First-principles data

Sr3Ta6Si4O26 (P-62m) by HSE06 with spin-orbit coupling → calculated energy band gap 4.72 eV
MnCrF5 (C2/c) by HSE06 → calculated energy band gap 4.38 eV
BaCa5O6 (C2/m) by HSE06 → calculated energy band gap 4.80 eV
triclinic La2W2O9 by DD-r2SCANH with spin-orbit coupling → calculated energy band gap 5.27 eV
Pb2ZrTiO6 (P4mm) by HSE06 → calculated energy band gap 3.48 eV
BaSr3Bi2O (I4mm) by r2SCAN+rVV10 → calculated energy band gap 1.05 eV
Sr2MgSb2 (Cmc21) by HSEsol → calculated energy band gap 1.31 eV
SrZnO2 (Pnma) by DD-r2SCANH with spin-orbit coupling → calculated energy band gap 5.00 eV; vs experimental value: SrZnO2 (Pnma): band gap 3.95 eV (nanostructure, optical absorption edge)